DFT results

| formula | space group | system | functional | result | observed |
|---|---|---|---|---|---|
| Mn2NiIn3 | P4/mmm, no. 123 | - | PBEsol+DMFT | largest local d moment surviving at long times in the paramagnet 3.491 μ_B; largest instantaneous d-shell magnetic moment 3.637 μ_B | - |
| AgCd2AlSe4 | P1 | - | DFT-HSE06 | volume per atom 27.0 Å³/atom | - |
| CdZn3S3Se | P3m1, no. 156 | - | Stillinger-Weber (force field) | lowest optical-branch frequency at the BZ center (negative for an imaginary mode) 57.81 1/cm | - |
| PbSi7C3Ge5 | R3m, no. 160 | - | SCAN+rVV10 | near-Fermi-level density of states (DOS, window half-width ≈ 0.4 eV) 0.091 states/eV per atom | - |
| Mg4Rh2CoAu | R-3m, no. 166 | - | SevenNet-0 (machine-learned potential) | shear modulus (VRH average) 24.89 GPa; Young's modulus E in the Hill approximation 68.61 GPa; c11 151.5 GPa; c12 73.11 GPa; c13 56.19 GPa; c33 169.4 GPa | - |
| C20H8I2Mn2O8S2 | P-1, no. 2 | - | DFT (LDA) | volume per atom 12.6 Å³/atom | - |
| AgNCO | Cm, no. 8 | - | rVV10 | E − E(P21/m ordering) 37.79 meV per atom | - |
| Ga4BPAs4 | Imm2, no. 44 | - | DFT-r2SCAN | calculated band gap Eg 0.50 eV | - |
| ZnSc2GeO6 | P-3m1, no. 164 | - | r2SCAN+D3(BJ) | volume per atom 11.8 Å³/atom | - |
| BaZrTiO5 | C2/c, no. 15 | same cell size and shape as BaZrGeO5 | DFT-PBEsol | median optical transition energy 7.528 eV | - |
| C18H8N4O2 | P21/c | at 1 GPa | r2SCAN+D3(BJ) | volume per atom 9.1 Å³/atom | C18H8N4O2 (P21/c) at ambient pressure: volume = 10.16 Å³/atom (296 K, diffraction) |
| NbW2Al6 | C222, no. 21 | - | DFT-PBEsol | volume per atom 15.6 Å³/atom | - |
| Au4AgSb | Cmmm | - | DFT-PBEsol | enthalpy of formation 0.02 eV/atom | - |
| In5N3P2 | R3m | - | MACE-MPA-0 (machine-learned potential) | c44 28.00 GPa; Poisson's ratio (Hill) 0.317; Vickers hardness (empirical model) 5.220 GPa; polycrystalline longitudinal sound velocity 4.785 km/s; vt (polycrystal) 2.475 km/s; elastic-constant Debye temperature TD 304.1 K | - |
| SiC (silicon carbide) | P-4m2, no. 115 | -0.5% biaxial strain parallel to (001) | MEAM (force field) | energy difference ΔE with respect to the unstrained lattice 0.896 meV per atom; ⟨σ∥⟩ (tension positive) -2.865 GPa | - |
| GaB5P6 | P3m1, no. 156 | -3% biaxial strain parallel to (10-10) | MS-B86bl | near-Fermi-level density of states (DOS, window half-width ≈ 0.4 eV) 0.067 states/eV per atom | - |